Crystal & Space group & Case & observed & Method & Remark & Work function Φ [eV] \\
\hline
tetragonal ThCu$_{2}$Si$_{2}$ & P4/nmm & (1 0 0)-oriented surface, d$_{slab}$ = 4.1 Å & - & r²SCAN & - & 4.10 \\
Ti3Nb2N5 & Immm & (001) surface, 22.8 Å film & - & GGA-PBE & - & 3.43 \\
CsCl-type LiAg & Pm-3m & (110) surface, 4.4 Å film & - & GGA-PBEsol & - & 3.46 \\
rhombohedral FeCl$_{2}$ & R$\bar{3}$m & two-dimensional crystal, 3-layer slab & - & GGA-PBEsol & - & 5.14 \\
PtGa & - & thin (110)-oriented layer, ≈10-Å-thick layer & - & GGA-PBEsol & - & 4.76 \\
rhombohedral AuCu$_{3}$ & R$\bar{3}$m & (11$\bar{2}$0)-oriented surface, d$_{slab}$ = 6.7 Å & - & GGA-PBEsol & doubtful: the k-mesh, or the interpolation on it, may be too coarse & 4.63 \\
trigonal AuAg$_{2}$ & P$\bar{3}$m1 & (0001)-oriented surface, d$_{slab}$ = 7.2 Å & - & r²SCAN & - & 4.60 \\
orthorhombic PdNiSi$_{2}$ & Pmm2 & (1 1 0)-oriented surface, d$_{slab}$ = 11.4 Å & - & DFT-LDA & - & 5.00 \\
rhombohedral C & R$\bar{3}$m & two-dimensional crystal, thickness 1 layer & C (P63/mmc): work function = 4.8 eV (film, 7 layers, Kelvin probe force microscopy in ultra-high vacuum) & DFT-LDA & doubtful & 4.65 \\
monoclinic Ru$_{2}$Sb$_{2}$TeS & P2$_{1}$ & (0 0 1)-oriented surface, d$_{slab}$ = 6.0 Å & - & GGA-PBEsol & - & 4.09 \\
orthorhombic Fe$_{2}$Ni & Cmme & (1 1 0)-oriented surface, d$_{slab}$ = 3.5 Å & - & r²SCAN & doubtful: the cell's symmetry or starting geometry may have kept it from a lower structure & 4.14 \\
Li$_{3}$LaBi$_{2}$ & - & thin (10$\bar{1}$0)-oriented layer, about 12 Å thick, with indium in place of the outermost lithium & - & HSE & doubtful: this k-mesh is coarse for a metal & 4.70 \\